Simulation summary

Compound	Symmetry	Case	Method	Result	observed
orthorhombic Y15WPt16P16	Fmm2	-	r2SCAN	ρ 9.50 g/cc; energy relative to the most stable decomposition products 48 meV atom⁻¹; cohesive energy (E_coh) 5.88 eV/atom; electronic DOS g(EF) 0.34 per eV per atom	-
Nb2O5	Cmcm	-	HSE06	magnetic moment 0.0 μB/atom	-
monoclinic NaYI4	P2/c	-	an estimate of Ce³⁺'s light (r2SCAN+U ΔSCF and a learned potential's force constants, scaled to measurement)	est. Ce(III) 5d-to-4f transition energy in emission 3.02 eV	-
monoclinic Y12Bi3SbO28	C2/m	-	r2SCANh	computed bandgap 3.0 eV	-
tetragonal LuHfIr2	P4/mmm	-	r2SCAN	square root of the Fermi-surface average of v_F² 6.03 10⁵ m/s; plasma frequency ωp along a 3.42 eV; plasma energy along the b direction 3.42 eV; Drude plasma frequency for E ∥ c 6.96 eV	-
CuInTe2	I-42d	-	HSE06	computed minimum direct energy gap 1.03 eV; computed band gap including spin-orbit coupling 0.78 eV; ρ 5.89 g/cc; energy relative to the most stable decomposition products -65 meV atom⁻¹	band gap = 0.95 eV, band gap = 0.96 eV, density = 6.1 g/cm³ (chalcopyrite)
BeCdGe2As4	I-4	-	r2SCAN+rVV10	ρ 5.30 g/cc; energy relative to the most stable decomposition products 38 meV atom⁻¹; cohesive energy (E_coh) 3.35 eV/atom	-
monoclinic diindium pentatelluride (In2Te5)	Cc	-	HSE06+D3	atomic volume 33 A^3/atom	In2Te5 (C2/c): volume = 35.19 Å³/atom (diffraction)
monoclinic As2TeSe2	C2/m	(101) surface	r2SCAN+rVV10	surface energy 0.2 J/m^2	-
orthorhombic ScInS3	Fddd	-	r2SCAN+rVV10	G 35 GPa; modulus of elasticity in tension 88 GPa	-
tetragonal Sc3Au5	P4/mmm	-	r2SCAN	E_form -0.9 eV/atom	-
rhombohedral Ba3Tc2O8	R-3m	-	r2SCAN	G 27 GPa; modulus of elasticity in tension 71 GPa	-
Mg2SbN	P63/mmc	-	r2SCAN	magnetic moment 0.0 μB/atom	-
CuGa2AsSe2	I-4m2	-	HSE06+D3	atomic volume 21 A^3/atom	-
orthorhombic CaSnN2	Pna21	-	HSE06	computed minimum direct energy gap 2.49 eV; computed band gap including spin-orbit coupling 2.49 eV	CaSnN2 (R-3m): band gap = 2.3 eV (UV-vis diffuse reflectance)
orthorhombic CuPtSbS2	Pnma	(013) surface	r2SCAN+rVV10	surface energy 0.7 J/m^2	-
tetragonal Nb3Se2	I4/mmm	-	rev-vdW-DF2	magnetic moment 0.0 μB/atom	-
orthorhombic AlSiCN	Pmn21	-	r2SCAN	atomic volume 10 A^3/atom	-
AgCdGaTe3	I-42d	-	HSE06	computed minimum direct energy gap 1.20 eV	-
cubic La12Ni6Pb	Im-3	-	r2SCAN+rVV10	G 8 GPa; modulus of elasticity in tension 21 GPa	-
rhombohedral Al6C3N2	R-3m	neutral missing Al atom, Al-rich	r2SCAN	formation enthalpy 2.4 eV	-
rock-salt chromium nitride	Fm-3m	(100) surface	r2SCAN	electron work function 3.6 eV	-
monoclinic HfV3O9	P21/c	-	r2SCAN+U	E_form -2.7 eV/atom	-
orthorhombic CuGeAsTe	Pca21	-	r2SCAN	G 31 GPa; modulus of elasticity in tension 80 GPa	-
cubic Zr4Ni2N	Fd-3m	-	r2SCAN	atomic volume 16 A^3/atom	-
trigonal Hg4CdS5	P3m1	-	derived from HSE06, and from the study of doping limits (r2SCAN+rVV10, against HSE06's band edges)	energy span from the hole-doping limit to the electron-doping limit 1.34 eV	-
monoclinic Y2Fe2B2C	C2/m	-	r2SCAN	ρ 5.74 g/cc; energy relative to the most stable decomposition products 45 meV atom⁻¹; cohesive energy (E_coh) 5.75 eV/atom; electronic DOS g(EF) 0.32 per eV per atom	-
monoclinic Ge(TeO3)2	P21/c	-	r2SCAN+rVV10	atomic volume 15 A^3/atom	volume = 14.81 Å³/atom (293 K, diffraction)
trigonal titanium dioxide (TiO2)	P-3m1	-	HSE06	atomic volume 14 A^3/atom	TiO2 (P42/mnm): volume = 10.39 Å³/atom (diffraction)
orthorhombic Pd4Au3	Immm	interstitial N atom	r2SCAN	binding energy for single-N insertion -1.78 eV; change in cell volume induced by one extra nitrogen atom 11.5 Å³; difference in total cell magnetic moment (with minus without one interstitial N atom) 0.00 μB	-
cubic Hg3CdTe4	P-43m	-	r2SCANh	E_form -0.3 eV/atom	-
orthorhombic perovskite copper selenite	-	-	r2SCAN	computed minimum direct energy gap 1.34 eV	-